PbSi3CGe3 (R3m), at 3 GPa
functional: PBEsol
volume: 19.4 Å³/atom

ordered W0.5Mo0.5SSe (P-6m2), -4.5% isotropic strain within the (0001) plane
functional: LDA
volume: 16.9 Å³/atom

ZrSi2N4 (P21/m)
functional: optB88-vdW
volume: 12.6 Å³/atom

chalcopyrite-type ZnSnSb2, at 2 GPa
functional: MACE-MPA-0 (machine-learned potential)
volume: 30.9 Å³/atom

LaYSc2O6 (P4/mmm)
functional: PBE
volume: 13.3 Å³/atom

ordered Sr0.5Ca0.5TiO3 (I-42m), -0.5% axial strain in the [110] direction
functional: rigid-ion Morse (force field)
volume: 11.7 Å³/atom

ordered Zr0.25Ti0.75O2 (C222)
functional: SevenNet-l3i5+D3(BJ) (machine-learned potential)
volume: 12.3 Å³/atom

ZrTiN (Pmn21)
functional: PBE
volume: 14.3 Å³/atom

ZrPtSn (F-43m)
functional: r²SCAN
volume: 21.6 Å³/atom

cubic GeSe, at 1 GPa
functional: r²SCAN
volume: 21.8 Å³/atom
experimental value: GeSe (Pnma) at ambient pressure: volume = 22.57 Å³/atom (diffraction)

PbSnO3 (Amm2)
functional: PET-OMat-S (machine-learned potential)
volume: 14.4 Å³/atom
experimental value: PbSnO3 (Fd-3m): volume = 15.39 Å³/atom (diffraction)

TiSnTe4 (P2/m), +2% axial strain in the [010] direction
functional: PBE+D3(BJ)
volume: 28.9 Å³/atom

sphalerite ZnTe
functional: PBEsol
volume: 27.9 Å³/atom
experimental value: volume = 28.22 Å³/atom (diffraction)

EuCo2Al9 (P6/mmm), +3% axial strain in the [1-100] direction
functional: PBE
volume: 17.6 Å³/atom
experimental value: unstrained EuCo2Al9 (P6/mmm): volume = 17.40 Å³/atom (293 K, diffraction)

Nb3NiZn (I4mm), -0.8% axial strain in the [100] direction
functional: PBE
volume: 15.9 Å³/atom

ordered Hf0.5Zr0.5 (P-6m2), +3% isotropic strain within the (0001) plane
functional: PBEsol
volume: 22.9 Å³/atom